## Pb3S2Se (No. 139), -0.5% biaxial strain in the (001) plane
GGA-PBEsol results
remark: without LO-TO splitting
highest phonon wavenumber at q = 0 (without LO–TO splitting): 182 cm^-1

## GeSi3 (P-4m2)
LDA results
remark: without LO-TO splitting
highest phonon wavenumber at q = 0 (without LO–TO splitting): 497 cm^-1
expt.: Si0.75Ge0.25 (diamond-type random alloy, Fd-3m): highest zone-centre phonon = 502 cm⁻¹ (film, 300 K, Raman scattering)

## ScTiN2 (No. 123)
r²SCAN results
remark: without LO-TO splitting
highest phonon wavenumber at q = 0 (without LO–TO splitting): 602 cm^-1

## ScGaS3 (P3m1), at 0.5 GPa
PBE+D3(BJ) results
remark: without LO-TO splitting
highest phonon wavenumber at q = 0 (without LO–TO splitting): 424 cm^-1

## Ta2Nb3TiC6 (No. 6)
PET-OMat-S (machine-learned potential) results
remark: without LO-TO splitting
highest phonon wavenumber at q = 0 (without LO–TO splitting): 652 cm^-1

## KCuO (No. 216)
GGA-PBE results
remark: without LO-TO splitting
highest phonon wavenumber at q = 0 (without LO–TO splitting): 274 cm^-1

## Al2S3 (Cc)
GGA-PBE results
remark: without LO-TO splitting
highest phonon wavenumber at q = 0 (without LO–TO splitting): 490 cm^-1

## 1T-stannic sulfide, +1% biaxial strain in the (0001) plane, other dimensions held
MACE-MPA-0+D3(BJ) (machine-learned potential) results
remark: without LO-TO splitting
highest phonon wavenumber at q = 0 (without LO–TO splitting): 313 cm^-1
expt.: unstrained SnS2 (P-3m1): highest zone-centre phonon = 339 cm⁻¹ (single crystal, room-temperature far-infrared reflectivity)

## dibismuth tritelluride (No. 166)
PET-OMat-S+D3(BJ) (machine-learned potential) results
remark: without LO-TO splitting
highest phonon wavenumber at q = 0 (without LO–TO splitting): 145 cm^-1
expt.: highest zone-centre phonon = 132.1 cm⁻¹ (Raman)

## Ca3CTe (No. 221), -2.25% uniaxial strain along [001], other dimensions held
RPBE results
remark: without LO-TO splitting
highest phonon wavenumber at q = 0 (without LO–TO splitting): 374 cm^-1

## Pb3Si (No. 160)
GGA-PBE results
remark: without LO-TO splitting
highest phonon wavenumber at q = 0 (without LO–TO splitting): 256 cm^-1

## MoS2, sheet, on the lattice of MoSe2
PET-OMat-S (machine-learned potential) results
remark: without LO-TO splitting
highest phonon wavenumber at q = 0 (without LO–TO splitting): 437 cm^-1

## rutile GeO2 (P42/mnm)
rigid-ion Morse (force field) results
remark: without LO-TO splitting
highest phonon wavenumber at q = 0 (without LO–TO splitting): 974 cm^-1
expt.: highest zone-centre phonon = 873 cm⁻¹ (rutile-type, 300 K, micro-Raman spectroscopy)

## TiN (Fm-3m), on the lattice of ZrN
GGA-PBE results
remark: without LO-TO splitting
highest phonon wavenumber at q = 0 (without LO–TO splitting): 244 cm^-1

## Fe6CoNi5 (No. 123)
MEAM (force field) results
remark: without LO-TO splitting
highest phonon wavenumber at q = 0 (without LO–TO splitting): 270 cm^-1

## 2H-WSe2 (P63/mmc), -0.8% biaxial strain in the (0001) plane
PBE+D3(BJ) results
remark: without LO-TO splitting
highest phonon wavenumber at q = 0 (without LO–TO splitting): 308 cm^-1
expt.: unstrained WSe2 (P63/mmc): highest zone-centre phonon = 310 cm⁻¹ (resonant Raman scattering)